Calculated properties

As2 Be1 Si1 (space group Pmc21) was studied in the study of doping limits (r2SCAN, against HSE06's band edges), where its p-type doping limit above the valence-band top equals -0.54 eV and its n-type doping limit below the conduction-band bottom equals -0.01 eV. Within r2SCAN, B1 Ir6 Si1 Sn5 (space group P-62m) is found to have a volume of 17.3 Å³/atom. Within r2SCAN, YMg2 (space group P4/nmm) is found to have a calculated band gap of 0.00 eV. ZrTe3 (space group P21/m) (pH: 7) was studied in a Pourbaix diagram (r2SCAN+rVV10, with tabulated energies of ions and oxides), where its driving force to decompose in water at pH 7 and 1.23 V equals 4.57 eV per atom, its share of its atoms other than O and H that dissolve or leave as gas at pH 7 and 1.23 V equals 75 % and its volume of the solids with oxygen that it turns into at pH 7 and 1.23 V, over its own equals 0.3. Al1 F9 Sc2 (space group P-3m1) was studied in r2SCAN, where its calculated band gap equals 7.14 eV. Na1 P5 W4 (space group P63/mmc) was studied in PBE, where its density equals 9.55 g/cm³, its energy above competing phases equals -12 meV/atom, its cohesive energy equals 5.64 eV/atom and its states at Fermi level equals 0.30 per eV per atom. Within PBE, the Ni1 Th1(010) surface (space group Cmcm) (spin-unpolarized) is found to have a surface energy of 0.97 J/m2. When UO3 (P21) is measured, the band gap is 2.17 eV (experimental value quoted from Idriss). alpha-UO3 (space group P-3m1) was studied in HSE06, where its calculated least direct gap equals 3.23 eV. Within DD-r2SCANH with spin-orbit coupling, Ba1 Bi1 I1 O2 (space group Cmcm) is found to have a calculated band gap of 4.57 eV. The (110) surface of InGaTeO6 (space group P42nm) was studied in HSE06, with the vacuum from r2SCAN+rVV10, where its ionisation energy by HSE06 equals 9.09 eV and its electron affinity by HSE06 at the most stable face equals 6.13 eV. Within PBE, YNbN2 (space group Cm) is found to have a net magnetic moment of 0.00 μB/atom. H6 Mg2 Sr1 (space group P4/mmm) was studied in r2SCAN, where its volume equals 12.7 Å³/atom. Hf1 Mo1 Tc2 (space group Fm-3m) was studied in r2SCAN+rVV10, where its formation energy equals -0.33 eV/atom. Within r2SCAN+D4, Al1 Bi1 O6 Te1 (space group P312) is found to have a mean electron effective mass of 0.71 m_e. Al1 Cu1 Hf1 Se4 (space group I-4) was studied in r2SCAN+rVV10, where its formation energy equals -0.90 eV/atom. Within PBE, the Sn1 Th3(111) surface (space group Pm-3n) is found to have a work function of 3.35 eV. the H2P–Si(O)–Si–H surface dimer at +0.5% strain was studied in PBE, where its strain and crowding energy equals 0.99 eV per dimer and its ionisation energy equals 4.75 eV. Si: silicon with 3 As added and 2 Si removed, in charge state +2, structure f820eb was studied in our DFT code (PBEsol), where its energy from the start equals -0.52 eV. the Li3 Sb2 Y1(0001) surface (space group P-3m1) was studied in r2SCAN+rVV10, where its ionization energy equals 3.18 eV. Within PBE, the inverse perovskite Ba3PbO(110) surface is found to have a work function of 1.74 eV. Within r2SCAN, L12 ScGa3 (space group Pm-3m) is found to have a formation energy of -0.51 eV/atom. Within VASP (PBEsol with hybrid band edges), GaP incorporating 40% AlP and 10^19.3 zinc atoms per cm³, grown at 720 °C with anion share 0.9 under a hydrogen pressure of 10^−1 bar and subsequently heat-treated at 550 °C is found to have a log10 of the holes per cm³ of 17.32, a log10 of the compensating charge per cm³ of 19.21 and a supersaturation of 0.302 eV. the Zr2SnC MAX phase(10-12) surface (space group P63/mmc) was studied in r2SCAN+rVV10, where its surface energy equals 2.07 J/m2. Cu–0.24 at.% In alloy (40 nm grain size, Σ5(310) GBs) was studied in PBE, where its activation energy of the metal in the covered boundary equals 1.08 eV and its segregation energy equals -0.940 eV.